Calculated properties

[r2SCAN+SOC] Ta4NbN5 in P-6m2, #187: volume = 10.8 Å³ per atom
[HSE06] LaY2In3 in P4/mmm, #123: volume = 27.9 Å³ per atom
[GFN1-xTB (tight binding)] Ga3AlP3Sb in Amm2, #38: volume = 23.4 Å³ per atom
[PBEsol+SOC] ScZr3N4 in Pm-3m: volume = 11.6 Å³ per atom
[r2SCAN] BaIrAs2 in R-3m: volume = 22.7 Å³ per atom
[mBEEF] β-barium fluorozirconate, +3% (001) biaxial strain: volume = 15.7 Å³ per atom; vs experimental value: unstrained BaZrF6 (Cmme): volume = 15.02 Å³/atom (293 K, diffraction)
[PBEsol] TaTi3Mo4 in Pmm2: volume = 16.0 Å³ per atom
[r2SCAN] WRhPtNi in I-4m2, #119: volume = 13.7 Å³ per atom